ZnSc2O4 [Fd-3m, #227] / GGA-PBEsol / elastic constant C44 90.15 GPa / Poisson's ratio (Hill average) 0.297 / longitudinal speed of sound in a polycrystal 7.726 km/s / transverse speed of sound in a polycrystal 4.152 km/s / elastic Debye temperature 606.2 K
Ge7Si [Pmm2, #25], -1.5% equibiaxial strain in (100) / LDA (remark: without LO-TO splitting) / highest zone-center phonon frequency 407 cm⁻¹
MoMn [R-3m, #166] / GGA-PBEsol (remark: not the ground state; doubtful) / net magnetic moment 0.3 μB per atom
CuAu-I-type PtMn / GGA-PBEsol / volume 14 Å³ per atom [measured: volume = 13.79 Å³/atom (diffraction)]
SiO2 [P6222] / GGA-PBE / energy relative to the P6422 structure 0.00 meV/atom
GaAlO3 [Cm, #8], -0.75% equibiaxial strain in (001) / GGA-PBEsol / lattice constant a 11.97 Å / lattice constant b 2.959 Å / lattice constant c 5.746 Å / density 4.861 g/cm³ / mean distance to the nearest neighbour 1.823 Å / shortest distance from O to its first shell of neighbours 1.777 Å
BaCeO2F2 [R3m, #160], -0.5% equibiaxial strain in (10-10) / GGA-PBE / volume 17 Å³ per atom
Be2Zn2STe3 [Cm, #8], +1% equibiaxial strain in (001) / AM05 / energy relative to the unstrained cell 1.369 meV/atom / mean in-plane stress, positive in tension 0.951 GPa
Ca2InTaO6 [P4/mmm, #123] / HSE06@PBE / calculated band gap 3.0 eV
Mo2SSe3 [P2/m], +3% shear strain between [010] and [001] / r2SCAN+D3(BJ) / mean distance to the nearest neighbour 2.461 Å / shortest distance from Se to its first shell of neighbours 2.518 Å / longest distance from Se to its first shell of neighbours 2.534 Å
HfZrTiN3 [C2/m, #12], -0.5% equibiaxial strain in (001) / r²SCAN / calculated band gap 0.0 eV
wurtzite HgSe, cell parameters taken from CdSe / GGA-PBE (remark: doubtful) / shear modulus (Hill average) 11.27 GPa / Young's modulus (Hill average) 31.45 GPa / elastic constant C11 65.63 GPa / elastic constant C12 47.47 GPa / elastic constant C13 36.29 GPa / elastic constant C33 78.07 GPa [measured: unstrained HgSe (F-43m): shear modulus = 14.8 GPa (isotropic average of measured elastic constants)]
Ti2Cl3I3 [Amm2, #38], ε = +1% along [100], all other strain components zero / PBE+D3(BJ) / net magnetic moment 0.0 μB per atom
BeSe [P42/mnm, #136] / GLLB-SC / hole mass (harmonic mean over directions) 0.581 m_e
HfZrO4 [Pmmn, #59], P = 4.5 GPa / GGA-PBE / calculated smallest direct gap 4.184 eV
Ba2NF [P-3m1, #164], +4.5% equibiaxial strain in (0001) / HSE06@PBE / calculated smallest direct gap 2.570 eV
Sn2Ge3SiN8 [Cm, #8], -2.4% uniaxial strain parallel to [001] / GGA-PBEsol (remark: doubtful) / hole mass (harmonic mean over directions) 0.832 m_e
Mn3Sn [P63/mmc, #194], without spin polarization / SCAN / density of states within about 0.2 eV of the Fermi level 2.219 states/eV per atom
ScFe3Pt3P4 [Amm2, #38], FM state / r²SCAN / density of states within about 0.4 eV of the Fermi level 0.399 states/eV per atom / spin polarisation near the Fermi level 7.30 % / largest spin moment on one atom 1.351 μB
rock-salt VC [Fm-3m, #225], P = 6 GPa / MACE-MPA-0 (machine-learned potential) / volume 9 Å³ per atom [measured: VC (Fm-3m) at ambient pressure: volume = 9.14 Å³/atom (diffraction)]
CaAgZn [C2/m], +1.5% biaxial strain in the (001) plane / GGA-PBEsol / density of states within about 0.2 eV of the Fermi level 0.557 states/eV per atom / energy relative to the unstrained cell 2.261 meV/atom / mean in-plane stress, positive in tension 1.360 GPa
GeSb2Se4, sheet / GGA-PBEsol (remark: doubtful) / ionization potential 5.8 eV
In3GaP4 [P-43m, #215], cell parameters taken from In3GaAs4 / GGA-PBEsol / shear modulus (Hill average) 32.28 GPa / Young's modulus (Hill average) 76.42 GPa / elastic constant C11 72.59 GPa / elastic constant C12 24.12 GPa / elastic constant C44 39.10 GPa / Poisson's ratio (Hill average) 0.184
YNi2Si2 [I4/mmm, #139] / GGA-PBEsol / resistivity times mean free path, ρλ (along c) 7.549 10⁻¹⁶ Ω m²
GeO2 [I41/amd, #141] / GGA-PBE / formation energy -1.6 eV per atom [measured: GeO2 (phase not stated): formation enthalpy = -538 kJ/mol (298 K)]
Ge2Sb2Te5 [Cm, #8], +1% uniaxial strain parallel to [001] / GGA-PBE / longest distance from Ge to its first shell of neighbours 3.414 Å / mean transverse strain -0.165 %
AgFeO2 [Cmcm, #63], +2% uniaxial strain parallel to [100] / vdW-DF-C09 / net magnetic moment 0.0 μB per atom
MnZnSb2O7 [C2, #5], -0.8% uniaxial strain parallel to [010] / GGA-PBE / largest spin moment on one atom 4.418 μB / energy relative to the unstrained cell 0.153 meV/atom / uniaxial stress, positive in tension -0.267 GPa
HfZr3O8 [Pmm2, #25], +1.5% equibiaxial strain in (010) / r²SCAN / energy relative to the unstrained cell 4.284 meV/atom / mean in-plane stress, positive in tension 3.888 GPa
SnO, sheet, biaxially strained in plane by +2% / GGA-PBEsol / energy relative to the unstrained cell 6.550 meV/atom / mean in-plane stress, positive in tension 1.431 N/m
Cr3PtN [Pm-3m, #221], +1.2% equibiaxial strain in (111) / GGA-PBE / lattice constant a 3.857 Å / density 10.56 g/cm³ / mean distance to the nearest neighbour 2.085 Å / shortest distance from N to its first shell of neighbours 1.929 Å / longest distance from N to its first shell of neighbours 1.929 Å / strain normal to the (111) plane -0.891 % [measured: unstrained Cr3PtN (Pm-3m): a = 3.879 Å (experimental column of Table 9.1)]
ScBCO, sheet / GGA-PBEsol / lowest optical phonon at the zone centre (negative if imaginary) -132.4 cm⁻¹